At the PET-OMat-S (machine-learned potential) level, PdAuAl₂ in Pmn2₁ (remark: doubtful: the cell and its end members may not have kept one structure) shows an excess enthalpy over a mechanical mixture of Pnma AuAl and Pnma PdAl of -12.68 meV atom⁻¹. According to PBEsol, MgRuNiAl in F-43m (remark: without LO-TO splitting) has a highest Γ-point phonon frequency of 352 cm⁻¹. Measurements on Ca2SiO4 (P21/c) find a volume of 12.33 Å³/atom (diffraction). At the SevenNet-l3i5 (machine-learned potential) level, K2NiF4-type Ca2SiO4 in I4/mmm shows a cell volume per atom of 10.9 Å^3/atom. According to PBEsol, Hf₃AlN in Cmcm has an elastic Debye temperature θD of 387.3 K. According to r2SCAN, the (11-20) surface of MgCd4S3Se2 in R3m (8.3 Å film) has a CBM depth below vacuum of 4.01 eV. According to r2SCAN, a NbO₂(001) slab in P2₁/c (film thickness 5.1 Å) has a surface energy γ of 1.03 J m-2. At the LDA level, a (11-20) film of SrAl (about 9 Å thick, with Sn for the outermost Al) shows a DOS near EF (about ±0.2 eV) of 0.588 states/eV per atom. According to optB88-vdW, a GeS₂(010) slab in Fdd2 (film thickness 9.4 Å) has a CBM depth below vacuum of 4.90 eV. According to PBEsol, Ni replacing Fe (Ni(Fe)) in V₂MoFe in P4/mmm (sublattice concentration 1/8) has a DOS near EF (about ±0.4 eV) of 0.896 states/eV per atom, a spin polarisation in the vicinity of the Fermi level of 2.29 %, a net μ_spin per cell of 0.382 μB and a maximum site-projected spin moment of 0.171 μB. At the PBEsol level, a Pt₅Cu₄(100) slab in I4/mmm (film thickness 16.1 Å) shows a DOS near EF (about ±0.2 eV) of 0.952 states/eV per atom. According to HISS, a Cd₂HgS₂Te(010) slab in Imm2 (film thickness 12.9 Å) (remark: doubtful: it includes the strain energy of another functional's geometry) has a surface energy γ of 0.42 J m-2. Measurements on undoped BaMoO4 (I41/a) find a band gap of 4.43 eV (Urbach fit of absorption edge). According to HSE06, Mn replacing Mo (Mn(Mo)) in tetragonal BaMoO₄ (sublattice concentration 1/4) (remark: doubtful) has a theoretical max. energy gap near EF of 2.133 eV. According to r2SCAN+D3(BJ), a 2D sheet of GaCl in C2/m (4-layer slab) has an electron band mass of 0.50 mₑ. At the rigid-ion Morse (force field) level, geikielite (MgTiO₃) in R3̄ shows a Voigt–Reuss–Hill shear modulus of 78.91 GPa, an aggregate Young's modulus Y (VRH) of 204.1 GPa, an elastic stiffness coefficient c11 of 324.1 GPa, an elastic stiffness coefficient c12 of 127.8 GPa, an elastic stiffness coefficient c13 of 81.63 GPa and an elastic stiffness coefficient c33 of 267.8 GPa. According to rMS-RPBEl, the (11-20) surface of AuSn2Bi in R-3m (8.5 Å film) (remark: doubtful) has a DOS near EF (about ±0.2 eV) of 0.521 states/eV per atom. At the rVV10 level, Se replacing S (Se(S)) (site 4 of 5) in ZrMo₃S₅Te₃ in P3m1 (sublattice concentration 1/20) shows an energy of substitution of 0.74 eV. At the PBEsol level, Zr₄CoGa in P4/mcc shows a heat of formation of -0.38 eV per atom. At the r2SCAN level, MoNi₂Al in P4/mmm shows a heat of formation of -0.32 eV per atom. According to r2SCAN+SOC, Y₂RuIn₃ in P6₃/mmc (remark: doubtful: it includes the strain energy of another functional's geometry) has a heat of formation of -0.51 eV per atom. According to r2SCAN, FeCoPd₂AsP in I2₁2₁2₁ has a heat of formation of -0.32 eV per atom. According to HSE03, a neutral Pb-on-Se antisite (next to 2 Pb and 4 Sn) in PbSn4Se5 in C2/m (30-atom cell) has a theoretical occupied-unoccupied gap of 0.000 eV. At the SevenNet-0 (machine-learned potential) level, Au replacing Pt (Au(Pt)) (4-fold site) in Ca₂Pt₃PdAl₄ in P4̄m2 (sublattice concentration 1/12) (remark: doubtful: it relaxed to a cell whose proportions differ from the given one's by over 8%) shows an energy of substitution of 0.69 eV. At the MACE-MPA-0 (machine-learned potential) level, Pb substituting for Al in Pt3Al in P4/mbm (1 in 8) shows an energy of substitution of 2.90 eV. At the r2SCAN+D3(BJ) level, a 2D sheet of Hf₂ZrSnS₈ in C2/m (1 ML) shows an electron band mass of 0.39 mₑ. At the r2SCAN level, Cu replacing Cd (Cu(Cd)) in Mg₃CdO₄ in Pmn2₁ (sublattice concentration 1/4) shows a net μ_spin per cell of 1 μB and a maximum site-projected spin moment of 0.696 μB. At the LDA+U level, a CaZrNi₂Sb₂(112̄0) slab in R3m (film thickness 8.7 Å) (remark: doubtful: it includes the strain energy of another functional's geometry) shows a surface energy γ of 1.49 J m-2. According to HSE06, a neutral Zn vacancy (site 2 of 5) in Cd5Zn5S8Se2 in Cm (40-atom cell) (remark: doubtful: the moment doesn't fit the electron count, so bands are partly filled on this k-mesh) has a theoretical max. energy gap near EF of 1.651 eV, a theoretical occupied-unoccupied gap of 0.000 eV, a net μ_spin per cell of 1 μB and a maximum site-projected spin moment of 0.274 μB. According to r2SCAN+D3(BJ)-ATM+SOC, neutral Au on the Pt site (Au(Pt)) (site 2 of 3) in Mg₂Pt₅Au in Pbam (32-atom cell, μi = μi(pure element)) (remark: doubtful: it includes the strain energy of another functional's geometry) has an E_form of 0.12 eV. According to r2SCAN+SOC, a neutral Hf vacancy in Hf3VC4 in Pm-3m (32-atom cell, from the pure elements) (remark: doubtful: it includes the strain energy of another functional's geometry) has an E_form of 7.44 eV. According to r2SCAN+SOC, a BaGa₃Al(100) slab in I4mm (film thickness 6.8 Å) has a work function of 3.63 eV. According to SCAN, Pb replacing Ag (Pb(Ag)) in AgHg₂AlS₄ in I4̄2m (sublattice concentration 1/5) (remark: doubtful: it includes the strain energy of another functional's geometry) has an energy of substitution of 0.66 eV. According to HSE06, a Na₂TiNi₂S₄(010) slab in C2/m (film thickness 3.5 Å) has an ionization energy of 5.53 eV.